Calculated properties

crystal & space group & theory & remark & result & expt. \\
\hline
SiGe & P-3m1, trigonal & GFN1-xTB (tight binding) & without LO-TO splitting & maximum zone-center phonon frequency (no LO-TO splitting) 439 cm^-1 & Si0.5Ge0.5 (diamond-type random alloy, Fd-3m): highest zone-centre phonon = 490 cm⁻¹ (film, 300 K, Raman scattering) \\
Ag3CuI4 & R-3m, rhombohedral & GFN1-xTB (tight binding) & - & lowest zone-centre optic mode frequency (negative when imaginary) 38.32 cm^-1 & - \\